Calculated properties

According to DFT-LDA, Mn6MgInC2 (Fm-3m) (remark: doubtful: it includes the strain energy of another functional's geometry) has a formation enthalpy of 0.02 eV per atom.
According to DFT (PBE), Ta3S2O2 (Pm, monoclinic) has a formation enthalpy of -1.32 eV per atom.
At the optB88-vdW level, the (11-20) ordered CdSe0.5Te0.5 surface (P3m1, trigonal) (d_slab = 6.8 Å) shows an ionization potential (IP) of 5.76 eV.
According to HSE06@PBE, a nanosheet of ordered Sn0.5Ge0.5Sb2Se4 (Cm, monoclinic) (1 ML) (remark: doubtful: the step to a band edge, which was taken from another method's bands, may not hold here) has a computed energy gap of 0.24 eV.
At the vdW-DF-cx level, Ag3W (Fm-3m, cubic) shows a formation enthalpy of 0.84 eV per atom.
According to DFT-LDA, ordered SnGe0.5Si3.5C (Cm, monoclinic) has a density of states N(E) averaged over approximately EF ± 0.4 eV of 0.201 states/eV per atom.
At the DFT (PBE) level, Hg substituting for In in Cu2InGaO4 (P-3m1) (1 in 4) shows a net μ_spin per cell of 1 μB and a highest spin moment of any atom of 0.088 μB.
Measurements on bulk SnSe (orthorhombic, Pnma) find a band gap of 0.9 eV. At the DFT-LDA level, the (110) NaCl-type SnSe surface (d_slab = 4.2 Å) shows a computed energy gap of 1.07 eV.
According to DFT-LDA, a neutral S vacancy (site 3 of 3) in a sheet of Sn3SiS8 (24-atom cell) (remark: doubtful) has a conduction band minimum below the vacuum level of 5.55 eV.
According to PET-OMat-S (machine-learned potential), ZnSiCS (R3m, rhombohedral) has a formation enthalpy of -0.16 eV per atom.
According to DFT-LDA, Zn substituting for Ni (site 1 of 2) in InSbNi2O6 (R3) (25% Zn) (remark: not the ground state) has a net μ_spin per cell of 6 μB and a highest spin moment of any atom of 1.533 μB.
According to DFT (PBEsol), the (100) tetragonal ZrO2 surface (d_slab = 5.4 Å) has an ionization potential (IP) of 5.01 eV.
In the lab, LaAlO3 (R-3c) shows a volume of 10.85 Å³/atom (diffraction). According to r2SCAN meta-GGA, rhombohedral LaAlO3 has a mean atomic volume of 10.9 Å3/atom.
According to DFT (PBE), ordered Cs0.5Rb0.5Sn2Cl2.5Br2.5 (P1, triclinic) has an energy of mixing ΔE_mix (reference states: Cs2Sn4Cl5Br5 and Rb2Sn4Cl5Br5, both in space group Cm) of 0.535 meV atom⁻¹.
According to DFT (PBE), Sc substituting for Lu in C15 LuFe2 (Fd-3m) (25% Sc) has a unit-cell edge length a of 7.092 Å, an average nearest-neighbor distance at the 16-coordinate dopant site of 2.963 Å and a change in cell volume per atom of -1.907 %.
When ScAuSi (P-6m2) is measured, the volume is 17.42 Å³/atom (diffraction). According to DFT (PBEsol), ScAuSi (P-62m, hexagonal) has a mean atomic volume of 16.9 Å3/atom.